DFT results

compound & space group & system & lab value & method & calculated band gap [eV] \\
\hline
orthorhombic In3B2PAs4 & Imm2 & (100) facet, 3.8 Å thick film & - & hybrid DFT (HSE06) & 0.84 \\
monoclinic LiCaMgSiN3 & C2/m & - & LiCaMgSiN3 (C2/m): band gap = 4.6 eV (powder, doped, UV/vis reflectance edge) & hybrid DFT (HSE06) & 4.22 \\
cubic Ag2MoO4 & Fd-3m & - & optical gap = 3.38 eV (the highest of five samples, the lowest being 3.30 eV, at an unstated temperature, by diffuse reflectance, on a powder) & hybrid DFT (HSE06) & 3.65 \\
orthorhombic Ag2CrGaF8 & Cmmm & (010) facet, 3.8 Å thick film & - & HISS & 5.30 \\